Q: What does SevenNet-l3i5 (machine-learned potential) give for an O dopant on a N site (site 3 of 4) in Y6ScInN8 (P2/m, monoclinic) (1/16 substitution)?
A: The energy of substitution is -3.02 eV.

Q: What does PBEsol give for Mo substituting for Al in Pt3Al (I4/mcm) (1 in 8)?
A: The density of states within about 0.4 eV of the Fermi energy is 0.528 states/eV per atom.

Task: estimate the PBEsol+SOC result for the (111) face of thorium disulfide (Fm-3m, cubic) (11.4 Å thick film).
Answer: surface energy per unit area 0.55 J m-2

Q: What does SOGGA give for Ag4Al3 (R3, rhombohedral)?
A: The volume is 15.9 A^3/atom.

Task: estimate the PBEsol result for a (110) film of Ru2AuAl3 (about 11 Å thick (on the ordered crystal's own axes)).
Answer: density of states within about 0.2 eV of the Fermi energy 0.358 states/eV per atom

Task: estimate the r2SCAN+SOC result for a neutral W-on-Ti antisite in Ti2WIn (P4/mmm) (32-atom cell).
Answer: density of states within about 0.4 eV of the Fermi energy 0.583 states/eV per atom

Task: estimate the SOGGA result for InSn5Ge6Si4 (P1, triclinic) (middle one of the dopant pairs) (remark: doubtful: it includes the strain energy of another functional's geometry).
Answer: E_int of the pair (< 0 for attraction) 0.157 eV

Task: estimate the r2SCAN result for ZrCu2In (Fm-3m, cubic).
Answer: lattice parameter along the a axis 6.387 Å, calculated density 8.494 g/cm3, ⟨dNN⟩ 2.765 Å and separation of the closest pair of atoms 2.765 Å
Measurements on it find a = 6.37 Å (diffraction).

Task: estimate the HSE06 result for the (110) face of MgHfNiZn (F-43m, cubic) (11.1 Å thick film) (remark: doubtful: it includes the strain energy of another functional's geometry).
Answer: surface energy per unit area 1.53 J m-2

Task: estimate the HSEsol result for a thin (110)-oriented layer of LaCN2F (thickness t ≈ 13 Å (ordered-cell indices)).
Answer: electron affinity 2.02 eV

Q: What does r2SCAN give for a Cd dopant on an Ag site (next to 3 La and 6 Mg) in MgLaAg (P31m, trigonal) (1/9 substitution)?
A: The energy of substitution is 0.00 eV.

Task: estimate the SevenNet-0 (machine-learned potential) result for a neutral native Zr interstitial in ordered Hf0.8Zr0.2S2 (P-3m1, trigonal) (60-atom simulation cell, with respect to the elemental phases) (remark: doubtful: it includes the strain energy of another functional's geometry).
Answer: defect formation energy -2.17 eV